{"compound": "monoclinic C7H8N4O", "space_group": "P21, No. 4", "method": "LDA", "remark": "doubtful", "CBM effective mass [m0]": 6.57}
{"compound": "SrAuP", "space_group": "P63/mmc", "method": "TPSS", "volume per atom [Å³/atom]": 23.3}
{"compound": "tetragonal NbIr3Al2 intermetallic", "space_group": "P4/mmm, No. 123", "method": "PET-MAD-S 1.6 (machine-learned potential)", "lowest optical-branch frequency at the BZ center (negative for an imaginary mode) [cm-1]": 82.36}
{"compound": "tetragonal lithium hexafluorotantalate", "space_group": "P42/mcm, No. 132", "method": "GGA-PBEsol", "lowest optical-branch frequency at the BZ center (negative for an imaginary mode) [cm-1]": -143.5, "mean electronic dielectric constant ε_∞": 2.349, "long-wavelength refractive index n_∞ averaged over polarisation directions": 1.532, "Δn (n_e − n_o)": 0.000}
{"compound": "hexagonal Mg3Y3PtCu2 intermetallic", "space_group": "P-62m, No. 189", "method": "SevenNet-l3i5 (machine-learned potential)", "lowest optical-branch frequency at the BZ center (negative for an imaginary mode) [cm-1]": 69.23}
{"compound": "orthorhombic Mg2Cd2ZnSe5 (magnesium cadmium zinc selenide)", "space_group": "Imm2, No. 44", "system": "fixed Mg2Cd2ZnS5 cell", "method": "HSE", "absorption edge at α = 10 μm⁻¹ [eV]": 4.165, "reflectance (589 nm) [%]": 16.82, "index of refraction n for 589 nm light": 2.391, "extinction coefficient at 589 nm": 0.000, "index of refraction n for 193 nm light": 3.006, "extinction coefficient at 193 nm": 1.853}
{"compound": "rhombohedral Rb2KCu3Sb2 (rubidium potassium copper antimonide)", "space_group": "R-3m, No. 166", "method": "GGA-PBEsol", "median ħω of optical transitions [eV]": 2.981}
{"compound": "fcc Ar", "space_group": "Fm-3m", "method": "HSE06+D3", "density ρ [g/cm^3]": 1.558, "measured": "density = 1.77 g/cm³ (fcc)"}
{"compound": "trigonal Y2Ag4In3 intermetallic", "space_group": "P-3m1, No. 164", "method": "r2SCAN-L", "electronic DOS in a window of about ±0.2 eV centered on the Fermi energy [states/eV per atom]": 0.326}
{"compound": "tetragonal Ti4FeCo3 intermetallic", "space_group": "P4/mmm, No. 123", "method": "EAM (force field)", "lowest optical-branch frequency at the BZ center (negative for an imaginary mode) [cm-1]": 99.89}
{"compound": "rhombohedral Co4Sb4SeS3", "space_group": "R3, No. 146", "method": "HSE", "calculated min. direct gap [eV]": 1.532, "hole conductivity effective mass (directional harmonic mean) [m0]": 0.340}
{"compound": "triclinic C11H15CuCl2N2O2", "space_group": "P1, No. 1", "system": "pressure: 1 GPa", "method": "PBEsol+DMFT", "largest persistent d-electron local moment in the paramagnet [Bohr magnetons]": 0.038, "largest equal-time local magnetic moment of any d shell [Bohr magnetons]": 0.741}
{"compound": "cubic LiLuNiPb intermetallic", "space_group": "F-43m, No. 216", "system": "+1.5% biaxial strain in (001), no Poisson relaxation", "method": "PBE0-1/3", "calculated min. direct gap [eV]": 1.440}
{"compound": "monoclinic manganese iodide", "space_group": "C2/m, No. 12", "method": "HSE06+D3(BJ)", "calculated bandgap [eV]": 3.36, "measured": "MnI2 (P-3m1): band gap = 4.4 eV (film, 1 layer, scanning tunnelling microscopy and spectroscopy)"}
{"compound": "trigonal La2Au6Si (lanthanum gold silicide)", "space_group": "P-3m1, No. 164", "method": "vdW-DF3-opt2", "electronic DOS in a window of about ±0.2 eV centered on the Fermi energy [states/eV per atom]": 0.475}
{"compound": "tetragonal Na2ZnSiS4", "space_group": "I-4, No. 82", "system": "pressure: 2 GPa", "method": "PET-MAD-S 1.6 (machine-learned potential)", "volume per atom [Å³/atom]": 20.7}
{"compound": "cubic Ti3Sn intermetallic", "space_group": "Pm-3m, No. 221", "system": "+0.8% biaxial strain parallel to (001)", "method": "GGA-PBEsol", "calculated bandgap [eV]": 0.00}
{"compound": "Rh3AgCu2Al2", "space_group": "Pmmm", "system": "+1.6% uniaxial strain along [010], other dimensions held", "method": "GGA-PBEsol", "electronic DOS in a window of about ±0.2 eV centered on the Fermi energy [states/eV per atom]": 0.376, "strain energy [meV atom⁻¹]": 3.269, "applied uniaxial stress (σ > 0 for tension) [GPa]": 4.848}
{"compound": "trigonal YSc2Te3 (yttrium scandium telluride)", "space_group": "P-3m1, No. 164", "method": "HSE", "calculated bandgap [eV]": 0.00}
{"compound": "Co3Pt2", "space_group": "P-3m1", "method": "AM05", "calculated bandgap [eV]": 0.00}
{"compound": "Ga2S2Te", "space_group": "I41md", "method": "LAK", "remark": "doubtful: the cell may not be fully relaxed", "CBM effective mass [m0]": 0.44}
{"compound": "cubic tantalum(IV) sulfide", "space_group": "Pa-3, No. 205", "method": "HSE12s", "electronic DOS in a window of about ±0.4 eV centered on the Fermi energy [states/eV per atom]": 0.635}
{"compound": "trigonal La2Au6Zn intermetallic", "space_group": "P-3m1, No. 164", "method": "PET-MAD-S 1.6 (machine-learned potential)", "B_0 [GPa]": 93}
{"compound": "monoclinic cobalt(II) pyrophosphate", "space_group": "C2/m, No. 12", "system": "moments aligned in the same direction", "method": "r²SCAN", "magnetic moment per atom [μ_B/atom]": 0.55}
{"compound": "MoWPt4", "space_group": "C2/m", "system": "+0.8% biaxial strain in the (100) plane", "method": "r²SCAN", "electronic DOS in a window of about ±0.2 eV centered on the Fermi energy [states/eV per atom]": 0.553, "strain energy [meV atom⁻¹]": 3.559, "average in-plane stress (tensile positive) [GPa]": 4.622}
{"compound": "ScAg3", "space_group": "P4/nmm", "method": "r²SCAN", "density ρ [g/cm^3]": 8.078, "average distance from each atom to its closest neighbor [angstrom]": 2.870, "cell length a [angstrom]": 3.471, "lattice parameter c [angstrom]": 12.58, "mean Sc-site bond distance (CN = 12) [angstrom]": 3.162}
{"compound": "La3RhCd3Sn2", "space_group": "P-62m", "method": "PET-MAD-S 1.6 (machine-learned potential)", "B_0 [GPa]": 57}
{"compound": "TlHF2", "space_group": "P63/mmc", "method": "SevenNet-0 (machine-learned potential)", "single-crystal elastic constant C44 [GPa]": 1.98, "ν (Hill average)": 0.410, "longitudinal wave speed c_L in a polycrystal [km s⁻¹]": 2.225, "transverse wave speed c_T in a polycrystalline solid [km s⁻¹]": 0.869, "Θ_D (elastic) [K]": 108.1}
{"compound": "Co5AlCu", "space_group": "I4mm", "system": "-0.8% biaxial strain in the (001) plane", "method": "MACE-MPA-0 (machine-learned potential)", "volume per atom [Å³/atom]": 11.4}
{"compound": "monoclinic TiAu2Ag6 intermetallic", "space_group": "C2/m, No. 12", "method": "GGA-PBEsol", "volume per atom [Å³/atom]": 16.6}
{"compound": "orthorhombic MgCoPI", "space_group": "Pmm2, No. 25", "method": "r²SCAN", "magnetic moment per atom [μ_B/atom]": 0.61}
{"compound": "Mg2Co2Ga3", "space_group": "C2/m", "system": "+1% biaxial strain in the (001) plane", "method": "r²SCAN", "cell length a [angstrom]": 9.453, "unit-cell parameter b [angstrom]": 3.764, "lattice parameter c [angstrom]": 6.588, "density ρ [g/cm^3]": 5.824, "average distance from each atom to its closest neighbor [angstrom]": 2.452, "shortest center-to-vertex distance in the Ga coordination polyhedron [angstrom]": 2.331}